Computed values

| crystal | symmetry | case | observed | method | remark | result |
|---|---|---|---|---|---|---|
| Co3V2Si4 | No. 164 | - | - | DFT-PBEsol | - | density of states within about 0.4 eV of the Fermi level 0.496 states/eV per atom |
| pyrite ferrous disulfide | No. 205 | - | - | HSEsol | - | computed band gap 1.94 eV |
| magnesium metavanadate (MgV2O6) | No. 12 | (010)-oriented surface, 6.9 Å film | - | PBE+U | - | electron affinity 4.46 eV |
| thallium arsenic selenide (Tl3AsSe3) | No. 160 | I on the Se site (I(Se)), 1 in 12 | - | DFT-r2SCAN | - | net spin moment of the cell 0.999 μB; largest spin moment on one atom 0.180 μB |
| η-AuSn4 | Ccce | (001) surface, 9.8 Å film | - | DFT-PBEsol | - | surface energy 0.58 J/m² |
| WMoSe2Te2 | No. 187 | neutral Se vacancy (V(Se)), 24-atom cell, from the pure elements | - | rev-vdW-DF2 | - | formation energy 3.43 eV |
| Ni3Cu3Sn2 | No. 187 | - | - | DFT-PBEsol | - | formation energy -0.13 eV per atom |
| gray arsenic | No. 166 | - | volume 21.30 Å³/atom (4 K, diffraction) | DFT-PBEsol | - | volume 21.0 Å³ per atom |
| B2 CoFe | Pm-3m | (110) surface, 5.9 Å film | - | DFT (LDA) | - | net magnetic moment 2.21 μB per atom |
| TaMoS4 | No. 187 | neutral Ta antisite on the Mo site (Ta(Mo)), 24-atom cell | - | DFT-r2SCAN | doubtful | density of states within about 0.4 eV of the Fermi level 0.427 states/eV per atom |
| ordered In0.25Ga0.75N | No. 156 | - | - | DFT-PBEsol | - | hole mass (harmonic mean over directions) 0.383 m_e |
| ordered Mg0.75Zn0.25O | No. 221 | N on the O site (N(O)) (next to 6 Mg), 1 in 16 | - | DFT-PBE | - | lattice constant a 4.285 Å; mean distance from the doped site to its 6 nearest neighbours 2.143 Å; change in volume per atom 0.683 % |
| W4Ag | No. 69 | (010)-oriented surface, 4.5 Å film | - | DFT-PBE | - | surface energy 2.32 J/m² |
| diamond cubic elemental silicon | - | neutral vacancy (V(Si)), 54-atom cell, from the pure elements | Si (Fd-3m): vacancy formation energy 3.6 eV (error 0.2 eV) | RPBE | doubtful: it includes the strain energy of another functional's geometry | formation energy 3.29 eV |
| SrMn2As2 | P-3m1 | (11-20) surface, 4.0 Å film | - | DFT-PBEsol | not the ground state | mean distance to the nearest neighbour 2.480 Å; distance between the film's outermost nuclei 2.225 Å; shortest distance between two atoms 2.344 Å |
| magnesium metasilicate (MgSiO3) | No. 2 | Cu on the Mg site (Cu(Mg)), 1 in 6 | undoped MgSiO3 (enstatite, Pbca): band gap 8.8 eV (300 K, normal-incidence specular reflectance) | DFT-PBE | - | computed widest gap near the Fermi level 2.463 eV; computed gap between filled and empty levels 0.827 eV |